Calculated properties

Compound; Space group; Case; Method; Remark; Result; expt.
ordered Sn0.2Si0.1Ge0.7C; C2; sheared by +2.25% between the [100] and [001] axes; PBE; -; computed minimum direct energy gap 1.369 eV; -
Cd5SnS5Se; P3m1; at 0.5 GPa; PBEsol0; -; computed band-gap energy 2.13 eV; -
TiSiO4; Cmmm; -2.25% biaxial strain in the (010) plane, other dimensions held; PBEsol; -; "mean nearest-neighbour (NN) spacing 1.788 angstrom; minimum distance from Ti to its nearest neighbors 1.877 angstrom; first-shell Ti bond distance (max.) 1.985 angstrom"; -
ordered Ta0.5Nb0.5N; P-3m1; -; SevenNet-0 (machine-learned potential); without LO-TO splitting; highest Γ-point phonon frequency 555 cm^-1; -
TlAlF4; P4/mmm; -; PET-MAD-S 1.6 (machine-learned potential); -; V/N 13.9 Å3/atom; volume 14.36 Å³/atom (diffraction)
K3MoBr6; Fm-3m; -; MACE-MPA-0 (machine-learned potential); -; enthalpy of formation -1.37 eV per atom; -
ZnPbS2; Pmmn; -; LDA; doubtful: the gap is so narrow that the bands may be inverted; electron effective mass m* 0.27 m₀; -
Mg3CTe; Pm-3m; +2.4% biaxial strain in the (001) plane, other dimensions held; PBEsol; without LO-TO splitting; highest Γ-point phonon frequency 523 cm^-1; -
NbSnSe2Te2; P2/m; -3% equibiaxial strain in (001); PBE+D3(BJ); -; computed band-gap energy 0.00 eV; -
TiMoH; Amm2; -2.4% equibiaxial strain in (001); r2SCAN; -; computed band-gap energy 0.00 eV; -
ordered Zr0.25Ti0.75O2; Cmmm; sheared by +3% between the [100] and [010] axes; PBE0; -; computed band-gap energy 4.31 eV; -
AuBS2; Pmc2_1; -; rev-vdW-DF2; -; V/N 19.6 Å3/atom; -
calcite-type MgCO3; -; -; PBE; -; "lattice constant a 4.685 angstrom; c-axis lattice parameter 15.18 angstrom; calculated density 2.912 g/cm³; mean nearest-neighbour (NN) spacing 1.463 angstrom; minimum distance from C to its nearest neighbors 1.297 angstrom; first-shell C bond distance (max.) 1.297 angstrom"; a = 4.634, c = 15.019 Å, density 3.037 g/cm³ (magnesite)
Al2SeS; -; sheet; PBE; doubtful; ionization energy 5.93 eV; -
Ni2In3; P-3m1; +1% equibiaxial strain in (11-20); PBEsol; -; (11-20) out-of-plane strain -0.887 %; -
InGaScAlO6; R3; -3% axial strain in the [0001] direction; MACE-MPA-0 (machine-learned potential); -; "strain-induced change in total energy 6.552 meV/atom; axial stress under uniaxial loading (tensile positive) -6.276 GPa"; -